Computed values

MnFe2Ge (R-3m) (+3% biaxial strain in the (0001) plane, other dimensions held) was studied in DFT-PBE (remark: doubtful), where its N(E) within ~0.4 eV of EF equals 0.852 states/eV per atom, its maximum spin magnetic moment on a single atom equals 2.633 μB, its strain energy Es equals 30.74 meV per atom and its mean in-plane stress σ∥ (positive = tensile) equals 13.06 GPa.
As measured, CdAg (Pm-3m) has a volume of 18.46 Å³/atom (diffraction). CdAg (P-6m2) was studied in DFT (LDA), where its V/N equals 17.5 Å³/atom.